{"compound": "Ca1 In2 Si2", "space_group": "P-3m1", "method": "PBEsol", "average DOS within approximately ±0.2 eV of the Fermi level [states/eV per atom]": 0.152, "GH [GPa]": 30.12, "VRH-averaged elastic modulus E [GPa]": 75.97, "elastic constant C11 [GPa]": 109.6, "elastic constant C12 [GPa]": 40.67, "elastic constant C13 [GPa]": 30.32}
{"compound": "loellingite iron diarsenide", "method": "LDA", "formation energy per atom [eV per atom]": -0.32, "experiment": "formation enthalpy = -44 kJ/mol, or -0.152 eV/atom (orthorhombic)"}
{"compound": "manganese ditelluride", "space_group": "P-3m1", "method": "BEEF-vdW", "formation energy per atom [eV per atom]": -0.24, "experiment": "MnTe2 (Pa-3): formation enthalpy = -125.6 kJ/mol"}
{"compound": "Hg1 Mg3 O4", "space_group": "P-4m2", "method": "PBEsol", "remark": "without LO-TO splitting", "ω_max(Γ) [cm-1]": 599}
{"compound": "ZrTiSi", "space_group": "Fmmm", "method": "PET-OMat-S (machine-learned potential)", "remark": "without LO-TO splitting", "ω_max(Γ) [cm-1]": 365}
{"compound": "Ga3 In1 N4", "space_group": "P-4m2", "method": "r2SCAN", "remark": "without LO-TO splitting", "ω_max(Γ) [cm-1]": 684}
{"compound": "Ag1 Cl2 Rb1", "space_group": "P4/nmm", "method": "MS-B86bl", "direction-averaged hole mass mh (harmonic mean) [m0]": 1.737}
{"compound": "Hg1 Mg5 Se4 Te2", "space_group": "P3m1", "method": "TASK", "conduction-band effective mass [m0]": 0.24}
{"compound": "Ni2 Si3 Ta1", "space_group": "P-4m2", "method": "r2SCAN", "average DOS within approximately ±0.2 eV of the Fermi level [states/eV per atom]": 0.456}
{"compound": "LaCuOTe", "space_group": "P4/nmm", "method": "MACE-MPA-0 (machine-learned potential)", "mean atomic volume [Å^3/atom]": 20.5}
{"compound": "Bi1 Ga1 Ge2 Se5", "space_group": "Cm", "system": "in the Ge2BiSbSe5 lattice", "method": "r2SCAN", "calculated smallest direct gap [eV]": 1.099}
{"compound": "Ba2 F2 S1", "space_group": "P-3m1", "system": "in the Sr2SF2 lattice", "method": "r2SCAN", "calculated smallest direct gap [eV]": 3.815}
{"compound": "O8 Sc1 Si2 Ta1", "space_group": "I-4", "method": "r2SCAN", "density [g/cm³]": 6.050, "average nearest-neighbor distance ⟨dNN⟩ [angstrom]": 1.722, "cell length a [angstrom]": 4.662, "lattice parameter c [angstrom]": 10.36, "mean distance d_avg of the 8 nearest atoms from the Sc site [angstrom]": 2.204}
{"compound": "strontium selenate", "space_group": "I41/a", "system": "-2.25% biaxial (001) strain at constant perpendicular cell length", "method": "PBEsol", "lowest zone-center optical phonon frequency (negative if imaginary) [cm-1]": 102.1, "mean high-frequency relative permittivity": 3.270, "orientationally averaged refractive index in the long-wavelength limit": 1.808, "birefringence (ne − no)": -0.011}
{"compound": "F6 Sc1 Tl1", "space_group": "R-3", "system": "+1.2% uniaxial strain parallel to [0001]", "method": "r2SCAN", "mean atomic volume [Å^3/atom]": 15.2}
{"compound": "Au3 Ca1 Si6 Sr2", "space_group": "C2/m", "method": "optB86b-vdW", "average DOS within approximately ±0.4 eV of the Fermi level [states/eV per atom]": 0.278}
{"compound": "BaCaO2", "space_group": "P4/mmm", "method": "PBEsol", "mean atomic volume [Å^3/atom]": 17.9}
{"compound": "stannic oxide", "space_group": "I4/m", "method": "SevenNet-0+D3(BJ) (machine-learned potential)", "remark": "without LO-TO splitting", "ω_max(Γ) [cm-1]": 649, "experiment": "SnO2 (rutile, P42/mnm): highest zone-centre phonon = 779.2 cm⁻¹ (powder, Raman)"}
{"compound": "Mo1 Ru1 Ta1 W1", "space_group": "F-43m", "method": "LDA", "elastic constant C44 [GPa]": 119.0, "Voigt-Reuss-Hill Poisson ratio ν_VRH": 0.320, "longitudinal wave speed cL in a polycrystal [km s⁻¹]": 5.471, "polycrystalline transverse sound velocity [km s⁻¹]": 2.812, "Debye temperature from elastic constants [K]": 379.4}
{"compound": "Al2 As1 P1", "space_group": "C222", "method": "HSE06", "calculated electronic band gap [eV]": 2.10}
{"compound": "In2AlPAs2", "space_group": "P3m1", "method": "PBEsol", "mean atomic volume [Å^3/atom]": 25.4}
{"compound": "carbon dioxide", "space_group": "P42/mnm", "system": "P = 6 GPa", "method": "r2SCANh", "calculated electronic band gap [eV]": 8.11}
{"compound": "Al1 H1 Na1 Sb1", "space_group": "R3m", "method": "PET-MAD-S 1.6 (machine-learned potential)", "lowest zone-center optical phonon frequency (negative if imaginary) [cm-1]": 76.24}
{"compound": "SrGaTaO5", "space_group": "C2/c", "method": "TM", "formation energy per atom [eV per atom]": -2.75}